{"compound": "K2Au2ZrTe4", "space_group": "#5", "method": "WC", "remark": "doubtful: it includes the strain energy of another functional's geometry", "E_form [eV per atom]": -0.59}
{"compound": "C6F15P", "space_group": "#148", "system": "at a pressure of 3 GPa", "method": "r2SCANh", "calculated smallest direct gap [eV]": 5.962}
{"compound": "PdAuCu3", "space_group": "C2/c", "method": "MACE-MPA-0 (machine-learned potential)", "E_form [eV per atom]": -0.10}
{"compound": "Fe5SbAs3", "space_group": "#44", "system": "shear strain of +2.25% between the [001] and [100] directions", "method": "DFT-PBEsol", "DOS near E_F (about ±0.2 eV) [states/eV per atom]": 0.826, "spin polarization ratio near the Fermi energy [%]": -24.62, "maximum spin magnetic moment on a single atom [μB]": 1.919, "ΔE vs. the undeformed cell [meV atom⁻¹]": 1.586, "shear stress component [GPa]": 1.653}
{"compound": "FeNi2Ag", "space_group": "P4/mmm", "method": "DFT-PBEsol", "net spin moment [Bohr magnetons per atom]": 0.91}
{"compound": "AlIrLi2", "space_group": "I4/mmm", "method": "DFT-PBEsol", "remark": "doubtful", "DOS near E_F (about ±0.2 eV) [states/eV per atom]": 0.442, "Fermi-surface average of v_F [10⁵ m/s]": 6.085}
{"compound": "ordered GaAs0.4P0.6", "space_group": "#119", "method": "DFT-r2SCAN", "theoretical density [g cm⁻³]": 4.632, "average nearest-neighbour interatomic distance [Å]": 2.391, "a-axis lattice constant [Å]": 3.916, "lattice constant c [Å]": 27.64, "average distance from the P site to its 4 nearest neighbors [Å]": 2.374}
{"compound": "ZrTiS4", "space_group": "P2/m", "system": "+3% biaxial strain in the (100) plane, other dimensions held", "method": "HSE06+D3", "average nearest-neighbour interatomic distance [Å]": 2.470, "distance from titanium to the closest atom in its first coordination shell [Å]": 2.446, "maximum distance from Ti to its first-shell neighbors [Å]": 2.463}
{"compound": "Nb3CrAl2Ge2", "space_group": "P3m1", "method": "DFT-PBEsol", "remark": "not the ground state", "theoretical density [g cm⁻³]": 6.907, "average nearest-neighbour interatomic distance [Å]": 2.708, "a-axis lattice constant [Å]": 2.903, "lattice constant c [Å]": 17.45, "average distance from the Ge site to its 6 nearest neighbors [Å]": 2.730}
{"compound": "MgMoN2", "space_group": "R-3m", "method": "DFT-HSE06", "lowest zone-centre optic mode frequency (negative when imaginary) [cm^-1]": 169.9}
{"compound": "La2CoAg", "space_group": "P21/m", "system": "-0.75% uniaxial strain along [010]", "method": "DFT-r2SCAN", "a-axis lattice constant [Å]": 5.897, "b lattice parameter [Å]": 4.512, "lattice constant c [Å]": 8.141, "theoretical density [g cm⁻³]": 7.284, "average nearest-neighbour interatomic distance [Å]": 2.763, "distance from lanthanum to the closest atom in its first coordination shell [Å]": 2.634}
{"compound": "Ca2Ni4AgBi3", "space_group": "#115", "system": "lattice parameters set to Ca2Ni4AgSb3 values", "method": "DFT-r2SCAN", "calculated band-gap energy [eV]": 0.00}
{"compound": "Sb2S3", "space_group": "#167", "method": "DFT-HSE06", "calculated band-gap energy [eV]": 1.65, "expt.": "Sb2S3 (orthorhombic, Pnma): band gap 1.72 eV (298 K, direct)"}
{"compound": "S", "space_group": "#14", "system": "uniaxial strain ∥ [001]: -2.4%", "method": "r2SCAN+D3(BJ)", "hole effective mass (harmonic mean over directions) [m₀]": 1.210, "ΔE vs. the undeformed cell [meV atom⁻¹]": 0.694, "σ (uniaxial, tension positive) [GPa]": -0.303}
{"compound": "HgVC4N4S4", "space_group": "I-4", "method": "MACE-MPA-0 (machine-learned potential)", "remark": "doubtful: it relaxed to a cell whose proportions differ from the given one's by over 8%", "Voigt–Reuss–Hill shear modulus [GPa]": 6.06, "polycrystalline Young's modulus (Hill) [GPa]": 16.27, "second-order elastic constant C11 [GPa]": 28.42, "second-order elastic constant C12 [GPa]": 16.03, "second-order elastic constant C13 [GPa]": 10.80, "second-order elastic constant C33 [GPa]": 24.94}
{"compound": "MgNb2O6", "space_group": "P-31m", "system": "on the lattice of MgV2O6", "method": "evGW0@PBEsol", "calculated smallest direct gap [eV]": 5.209, "expt.": "unstrained MgNb2O6 (Pbcn): optical gap 4.2 eV (single crystal, 15 K, optical absorption edge)"}